{"compound": "orthorhombic Mn3Ru13", "space_group": "Amm2, #38", "method": "DFT-r2SCAN", "density [g/cm³]": 11.32, "energy above competing phases [meV/atom]": 100, "cohesive energy [eV/atom]": 5.67, "states at Fermi level [per eV per atom]": 0.90}
{"compound": "orthorhombic Cs2PbO3", "space_group": "Cmcm, #63", "system": "(111) face", "method": "DFT-r2SCAN", "surface energy [J/m²]": 0.39}
{"compound": "tetragonal SrAg2O2", "space_group": "I41/amd, #141", "method": "DFT-r2SCAN", "formation energy [eV per atom]": -1.28}
{"compound": "V2NiGa", "space_group": "Immm", "system": "(112) surface", "method": "DFT-r2SCAN", "surface energy [J/m²]": 2.08}
{"compound": "Mg3SeS2", "space_group": "P-3m1", "system": "(01-13) surface", "method": "DFT-r2SCAN", "surface energy [J/m²]": 0.57}
{"compound": "CaHgO2", "space_group": "R-3m", "method": "Boltzmann equation in r2SCAN", "share of the lattice thermal conductivity that is tunnelling between modes at 300 K by the Boltzmann equation in r2SCAN [%]": 0.99, "ratio of the best direction's lattice thermal conductivity to the worst's at 300 K by the Boltzmann equation in r2SCAN": 1.49, "lattice thermal conductivity in its worst direction at 300 K by the Boltzmann equation in r2SCAN [W/(m K)]": 14.49, "mean width of the phonons, as a share of their frequency, at 300 K by the Boltzmann equation in r2SCAN [%]": 2.16, "mean lattice thermal conductivity in r2SCAN at 300 K [W/(m K)]": 16.8}
{"compound": "monoclinic TlMn2Se4", "space_group": "P2/m, #10", "method": "DFT-r2SCAN", "formation energy [eV per atom]": -0.66}
{"compound": "double perovskite Ca2ScSbO6", "method": "DFT-r2SCAN", "electronic permittivity": 3.89, "lowest optical vibration at Γ [cm⁻¹]": 115, "highest vibration at Γ, with the longitudinal shift [cm⁻¹]": 752, "mean frequency of the polar vibrations [cm⁻¹]": 212}
{"compound": "orthorhombic SrCu5P3", "space_group": "Cmcm, #63", "system": "(010) face", "method": "DFT-r2SCAN", "surface energy [J/m²]": 0.73}
{"compound": "monoclinic Ti4ON", "space_group": "P2/m, #10", "method": "DFT-r2SCAN", "shear modulus [GPa]": 108, "Young's modulus [GPa]": 275}
{"compound": "hafnon (hafnium orthosilicate)", "method": "DFT-r2SCAN", "lattice thermal conductivity in its best direction at 300 K by the Boltzmann equation in r2SCAN [W/(m K)]": 22.20}
{"compound": "orthorhombic YNiGe", "space_group": "Pnma, #62", "method": "r2SCAN, Reuss's bound at 300 K", "Reuss bulk modulus at 300 K by r2SCAN [GPa]": 105.5}
{"compound": "orthorhombic HgGaSbTe", "space_group": "Pmn21, #31", "system": "temperature: 300, grain: 20, mass of: Hg, mass: 69.7", "method": "Boltzmann equation in r2SCAN+rVV10, with Hg's mass set to 69.7", "mean width of the phonons, as a share of their frequency, at 300 K by the Boltzmann equation in r2SCAN, with one element's mass changed [%]": 2.66, "share of the lattice thermal conductivity that is tunnelling between modes at 300 K by the Boltzmann equation in r2SCAN, with one element's mass changed [%]": 4.19, "share of the heat-carrying phonons' scattering that is by four-phonon collisions at 300 K by the Boltzmann equation in r2SCAN, with one element's mass changed [%]": 32.6, "free path beyond which half of the heat is carried at 300 K by the Boltzmann equation in r2SCAN, with one element's mass changed [nm]": 22.1}
{"compound": "orthorhombic SrCa2WN4", "space_group": "Pbca, #61", "method": "DFT-r2SCAN", "calculated band gap [eV]": 3.03}
{"compound": "InAl2N3", "space_group": "P63mc", "system": "temperature: 300, mass of: In, mass: 27.0", "method": "Boltzmann equation in r2SCAN, with In's mass set to 27", "mean lattice thermal conductivity at 300 K by the Boltzmann equation in r2SCAN, with one element's mass changed [W/(m K)]": 111.69, "lattice thermal conductivity in its best direction at 300 K by the Boltzmann equation in r2SCAN, with one element's mass changed [W/(m K)]": 129.68, "lattice thermal conductivity in its worst direction at 300 K by the Boltzmann equation in r2SCAN, with one element's mass changed [W/(m K)]": 75.73, "ratio of the best direction's lattice thermal conductivity to the worst's at 300 K by the Boltzmann equation in r2SCAN, with one element's mass changed": 1.71, "mean lattice thermal conductivity with one isotope of each element at 300 K by the Boltzmann equation in r2SCAN, with one element's mass changed [W/(m K)]": 111.89, "mean width of the phonons, as a share of their frequency, at 300 K by the Boltzmann equation in r2SCAN, with one element's mass changed [%]": 0.30}
{"compound": "Na2MgSiO4", "space_group": "Pc", "method": "DFT-HSE06", "remark": "without LO-TO splitting", "highest zone-center phonon frequency [cm⁻¹]": 957}
{"compound": "orthorhombic RaCaF4", "space_group": "Cmc21, #36", "method": "r2SCAN+rVV10", "lowest optical vibration [cm⁻¹]": 58, "highest vibration at Γ, with the longitudinal shift [cm⁻¹]": 493, "total width of the hyperbolic ranges [cm⁻¹]": 340, "lowest polar vibration [cm⁻¹]": 61}
{"compound": "tetragonal RuAl3", "space_group": "P42/mnm, #136", "system": "(112) face", "method": "DFT-r2SCAN", "surface energy [J/m²]": 1.83}
{"compound": "monoclinic RuAsTe", "space_group": "P21/c, #14", "method": "r2SCAN+rVV10", "formation energy [eV per atom]": -0.49}
{"compound": "rhombohedral HfZr2C", "space_group": "R-3m, #166", "method": "DFT-r2SCAN", "net magnetic moment [μB per atom]": 0.00}
{"compound": "hexagonal Ta4AlC3", "space_group": "P63/mmc, #194", "method": "DFT-r2SCAN", "width of the hyperbolic range of photon energy [eV]": 0.00, "chroma C*": 5, "lightness L*": 81, "redness a*": -3, "yellowness b*": 4, "least plasma energy over polarisations [eV]": 3.00}
{"compound": "tetragonal Ti3Te2", "space_group": "I4/mmm, #139", "method": "r2SCAN+rVV10", "largest atomic moment [μB]": 0.94, "magnetisation [T]": 0.00, "size of the spin polarisation at Fermi level [%]": 0.00, "lead of parallel spins over the best other order [meV per magnetic atom]": -46}
{"compound": "cubic hafnium oxysulfide (HfOS)", "space_group": "P213, #198", "method": "DFT-r2SCAN", "formation energy [eV per atom]": -2.83}
{"compound": "trigonal elemental phosphorus (P)", "space_group": "P-3m1, #164", "method": "r2SCAN+D4", "volume [Å³ per atom]": 21.5, "measured": "P (Cmce): volume = 19.03 Å³/atom (293 K, diffraction)"}
{"compound": "monoclinic Ba12Pt5Ag", "space_group": "C2/m, #12", "method": "linear response in r2SCAN", "electron-phonon coupling λ in r2SCAN": 0.17}
{"compound": "orthorhombic Mg5Cd6", "space_group": "Cmmm, #65", "method": "DFT-r2SCAN", "shear modulus [GPa]": 16, "Young's modulus [GPa]": 44}
{"compound": "rhombohedral calcium carbodiimide (CaCN2)", "space_group": "R-3m, #166", "method": "optB86b-vdW", "formation energy [eV per atom]": -1.00, "measured": "formation enthalpy = -352 kJ/mol (298 K)"}
{"compound": "orthorhombic ZrWRe", "space_group": "Imma, #74", "method": "DFT-r2SCAN", "bulk modulus [GPa]": 245}
{"compound": "tetragonal Cd2PbSiP4", "space_group": "I-4, #82", "method": "full matrix elements in PBEsol, on HSE06's bands", "hole mobility from full matrix elements [cm²/(V s)]": 110}
{"compound": "rhombohedral In6Sn", "space_group": "R-3, #148", "system": "(10-10) face", "method": "DFT-r2SCAN", "remark": "perhaps lowered by a distortion", "surface energy [J/m²]": 0.35}
{"compound": "monoclinic AgMg2InSe4", "space_group": "Cm, #8", "method": "DFT-HSE06", "calculated band gap [eV]": 1.14}
{"compound": "La4Si2I3", "space_group": "P-3m1", "method": "r2SCAN+rVV10", "net magnetic moment [μB per atom]": 0.00}